DFT results

Q: What does DFT-PBEsol give for MnFe2Ni5 in Cmmm?
A: The lattice constant a is 4.965 Å, the lattice constant b is 6.985 Å, the lattice constant c is 4.984 Å, the density is 8.841 g/cm³ and the mean distance to the nearest neighbour is 2.471 Å.

Task: estimate the DFT (r2SCAN) result for o-Ni$_{4}$B$_{3}$ (6 GPa).
Answer: lattice constant a 11.76 Å, lattice constant b 2.960 Å, lattice constant c 6.470 Å, density 7.880 g/cm³, mean distance to the nearest neighbour 1.974 Å and shortest distance from Ni to its first shell of neighbours 1.994 Å
Experimentally, Ni4B3 (Pnma) has a = 11.954, b = 2.982, c = 6.568 Å (diffraction, on the paper's own axes). Experimentally, Ni4B3 (o-Ni4B3, orthorhombic, Pnma) at ambient pressure has a density of 7.55 g/cm³.

Q: What does r2SCAN+rVV10 give for CdTeMoO$_{6}$ in #113 (ε_[110] = +3%, uniaxial)?
A: The lattice constant a is 5.314 Å, the lattice constant c is 8.935 Å, the density is 5.691 g/cm³, the mean distance to the nearest neighbour is 1.862 Å, the shortest distance from Mo to its first shell of neighbours is 1.713 Å and the longest distance from Mo to its first shell of neighbours is 1.882 Å.
As measured, unstrained CdTeMoO6 (tetragonal, P-421m) has a = 5.284 Å and a density of 5.59 g/cm³ (directly measured density).

Q: What does DFT-PBEsol give for Rb2CaF2I2 in I4/mmm?
A: The lattice constant a is 4.691 Å, the lattice constant c is 18.10 Å, the density is 4.192 g/cm³ and the mean distance to the nearest neighbour is 2.789 Å.

Q: What does DFT-PBEsol give for GdNi5 in P6/mmm?
A: The lattice constant a is 4.825 Å, the lattice constant c is 3.901 Å, the density is 9.518 g/cm³ and the mean distance to the nearest neighbour is 2.461 Å.
When it is measured, a = 4.909, c = 3.965 Å (D2d) and the density is 9.07 g/cm³ (CaCu5 type, X-ray density from lattice constants).

Task: estimate the hybrid DFT (HSE06) result for Sr2AuAsO6 in C2/m.
Answer: lattice constant a 10.65 Å, lattice constant b 5.272 Å, lattice constant c 5.052 Å, density 6.850 g/cm³, mean distance to the nearest neighbour 1.982 Å and β of the conventional cell 111.8 °

Q: What does DFT (r2SCAN) give for V$_{6}$Ni$_{3}$Pt in #38 (8 GPa)?
A: The lattice constant a is 3.583 Å, the lattice constant b is 3.524 Å, the lattice constant c is 19.15 Å, the density is 9.297 g/cm³, the mean distance to the nearest neighbour is 2.512 Å and the shortest distance from Pt to its first shell of neighbours is 2.513 Å.

Task: estimate the DFT-PBEsol result for manganese tetraboride in #58 (ε$_{biax}$ = +2% in the (100) plane).
Answer: lattice constant a 4.535 Å, lattice constant b 5.445 Å, lattice constant c 2.979 Å, density 4.433 g/cm³, mean distance to the nearest neighbour 1.796 Å and shortest distance from B to its first shell of neighbours 1.738 Å
When unstrained MnB4 (C2/m) is measured, the density is 4.45 g/cm³ (X-ray density).

Q: What does DFT (r2SCAN) give for Zr$_{4}$N$_{2}$O$_{5}$ in #108 (ε$_{biax}$ = +1% in the (110) plane)?
A: The lattice constant a is 10.22 Å, the lattice constant c is 10.19 Å, the density is 5.903 g/cm³, the mean distance to the nearest neighbour is 2.165 Å, the shortest distance from O to its first shell of neighbours is 2.143 Å and the longest distance from O to its first shell of neighbours is 2.316 Å.

Task: estimate the hybrid DFT (HSE06) result for Ruddlesden–Popper Li$_{2}$SrNb$_{2}$O$_{7}$ in #139 (ε$_{biax}$ = +1% in the (001) plane).
Answer: lattice constant a 3.976 Å, lattice constant c 17.91 Å, density 4.682 g/cm³, mean distance to the nearest neighbour 2.028 Å, shortest distance from Li to its first shell of neighbours 2.064 Å and longest distance from Li to its first shell of neighbours 2.064 Å
In the lab, unstrained Li2SrNb2O7 (I4/mmm) shows a = 3.958, c = 18.011 Å (diffraction).

Task: estimate the HSE06+D3 result for hafnium triselenide in #11 (ε_[010] = +0.75%, uniaxial).
Answer: lattice constant a 5.362 Å, lattice constant b 3.737 Å, lattice constant c 9.584 Å, density 7.243 g/cm³, mean distance to the nearest neighbour 2.522 Å and shortest distance from Se to its first shell of neighbours 2.342 Å
Experimentally, HfSe3 (P21/m) has a = 5.379 Å (295 K, powder X-ray diffraction, on the paper's own axes).

Q: What does DFT (r2SCAN) give for NbCrMo$_{2}$C$_{2}$N$_{2}$ in #164 (ε_[11$\bar{2}$0] = -1.5%, uniaxial)?
A: The lattice constant a is 2.868 Å, the lattice constant c is 22.48 Å, the density is 8.143 g/cm³, the mean distance to the nearest neighbour is 2.130 Å, the shortest distance from N to its first shell of neighbours is 2.074 Å and the longest distance from N to its first shell of neighbours is 2.216 Å.